Computed values

[MACE-MPA-0 (machine-learned potential)] Au2Ti (I4/mmm), -1.2% biaxial strain in the (100) plane: average volume per atom = 17.1 Å³/atom; vs observed: unstrained Au2Ti (I4/mmm): volume 16.74 Å³/atom (diffraction)
[DFT-HSE06] orthorhombic B2Ru, +2.25% shear strain between [001] and [100] (remark: without LO-TO splitting): highest optical phonon frequency at Γ = 855 1/cm
[PET-OMAD-S+D3(BJ) (machine-learned potential)] Ga2MgN4Pb (I-42m) (remark: without LO-TO splitting): highest optical phonon frequency at Γ = 611 1/cm
[mBEEF] Al2CO (P-4m2): calculated bandgap = 1.59 eV
[DFT-PBEsol] Br2Cl4CsInMg (C2): effective mass of electrons = 0.71 m₀
[r2SCAN+rVV10] PbYZr (P4/nmm): electronic density of states near the Fermi level (within about 0.2 eV) = 0.640 states/eV per atom
[r2SCAN+D3(BJ)] ordered GaI0.5Cl0.5Br2 (P1): effective mass of electrons = 0.95 m₀
[DFT-r2SCAN] CSSc2 (R3m), +2% biaxial strain in the (0001) plane, other dimensions held: calculated bandgap = 0.45 eV